{"formula": "GeHfN2", "sg": "C2/m, #12", "xc": "PET-OMat-S (machine-learned potential)", "bulk modulus B_0 [GPa]": 124}
{"formula": "GaIn2P3", "sg": "P3m1, #156", "xc": "DFT-PBE", "conduction-band effective mass [m_e]": 0.05}
{"formula": "ordered InAs0.75Sb0.25", "sg": "Amm2, #38", "xc": "DFT-r2SCAN", "remark": "doubtful: it includes the strain energy of another functional's geometry", "E_form [eV/atom]": -0.34}
{"formula": "Ba2InNbO6", "sg": "P4/mmm, #123", "case": "external pressure of 3 GPa", "xc": "DFT-r2SCAN", "a-axis lattice constant [angstrom]": 4.120, "unit-cell parameter c [angstrom]": 8.366, "volumetric mass density [g/cm³]": 6.765, "nearest-neighbor distance averaged over all atoms [angstrom]": 2.173, "shortest Ba–X distance (X in the first shell) [angstrom]": 2.831, "maximum distance from Ba to its first-shell neighbors [angstrom]": 3.044}
{"formula": "PdSi2", "sg": "I4/mcm, #140", "xc": "WC", "mean atomic volume [Å3/atom]": 14.9}
{"formula": "HCdSeCl", "sg": "P63mc", "xc": "GW (G0W0 from PBE)", "theoretical min. direct gap [eV]": 3.052}
{"formula": "Fe2Co3Ni3", "sg": "Pmmm", "case": "+4.5% biaxial strain in the (001) plane", "xc": "DFT-PBE", "electronic density of states near the Fermi level (within about 0.2 eV) [states/eV per atom]": 0.828, "spin polarization around the Fermi energy [%]": -56.85, "largest on-site spin moment [μ_B]": 2.698}
{"formula": "Ga4P3As", "sg": "Amm2", "case": "at 1.5 GPa", "xc": "r²SCAN+SOC", "theoretical min. direct gap [eV]": 1.688}
{"formula": "Ba2F8FeMn", "sg": "P2_1/m, #11", "xc": "PBE+U", "largest on-site spin moment [μ_B]": 4.660}
{"formula": "ordered W0.5Mo0.5O3", "sg": "Pmm2, #25", "xc": "DFT-PBEsol", "remark": "doubtful: the gap is so narrow that the bands may be inverted", "reciprocal of the direction-averaged inverse hole effective mass [m_e]": 1.649}
{"formula": "TiNbN2", "sg": "C2/m", "case": "+1.5% uniaxial strain along [010]", "xc": "PET-MAD-S 1.6 (machine-learned potential)", "mean atomic volume [Å3/atom]": 10.2}
{"formula": "zinc-blende SiGe", "sg": "F-43m", "lab value": "Si0.5Ge0.5 (diamond-type random alloy, Fd-3m): highest zone-centre phonon = 490 cm⁻¹ (film, 300 K, Raman scattering)", "xc": "LAK", "remark": "without LO-TO splitting", "ω_max(Γ) [cm^-1]": 412}
{"formula": "HfTiO4", "sg": "I-4m2", "case": "+1.2% biaxial strain in the (001) plane", "xc": "PET-MAD-S 1.6 (machine-learned potential)", "mean atomic volume [Å3/atom]": 12.8}
{"formula": "HfN4NbTa2", "sg": "P2/m, #10", "xc": "DFT-PBEsol", "E_form [eV/atom]": -1.31}
{"formula": "SnGeSi4N8", "sg": "Pm", "case": "+1% biaxial strain in the (001) plane", "xc": "DFT-PBE", "strain energy E_s [meV atom⁻¹]": 2.419, "⟨σ_∥⟩ (tension positive) [GPa]": 3.323}
{"formula": "Cu2HgSiSe4", "sg": "I-4", "xc": "DFT-PBE", "E_form [eV/atom]": -0.27}
{"formula": "Na2In2S3", "sg": "C2/m", "case": "+0.8% biaxial strain in the (010) plane", "xc": "PET-MAD-S 1.6 (machine-learned potential)", "strain energy E_s [meV atom⁻¹]": 0.636, "⟨σ_∥⟩ (tension positive) [GPa]": 0.532}
{"formula": "α-quartz SiO2", "sg": "P3221", "case": "+1% uniaxial strain along [1-100]", "lab value": "unstrained SiO2 (α-quartz, P3121): band gap = 8.9 eV", "xc": "DFT-HSE06", "theoretical energy gap [eV]": 7.48}
{"formula": "NiPtW2", "sg": "Pmmm, #47", "xc": "PET-OMat-S (machine-learned potential)", "Voigt–Reuss–Hill shear modulus [GPa]": 86.81, "modulus of elasticity (Hill average) [GPa]": 234.1, "ν_VRH": 0.348, "longitudinal wave velocity of the polycrystalline aggregate [km/s]": 4.590, "polycrystalline shear wave velocity [km/s]": 2.215, "θ_D from the mean sound velocity [K]": 303.4}
{"formula": "ordered MoSe1.5Te0.5", "sg": "Imm2, #44", "xc": "PET-MAD-S 1.6+D3(BJ) (machine-learned potential)", "softest optical mode frequency at q = 0 (negative if unstable) [cm^-1]": 25.00}
{"formula": "ordered Sc0.5In0.25Al0.25N", "sg": "Pmmm, #47", "case": "external pressure of 5 GPa", "xc": "DFT-PBE", "theoretical min. direct gap [eV]": 0.836}
{"formula": "magnesium hafnate", "sg": "R3m, #160", "xc": "DFT-PBE", "conduction-band effective mass [m_e]": 0.40}
{"formula": "AlAs2FeO6", "sg": "R3m, #160", "xc": "DFT-PBE", "remark": "doubtful: it includes the strain energy of another functional's geometry", "E_form [eV/atom]": -1.51}
{"formula": "BiBrW", "sg": "P-6m2, #187", "xc": "rev-vdW-DF2", "mean atomic volume [Å3/atom]": 23.4}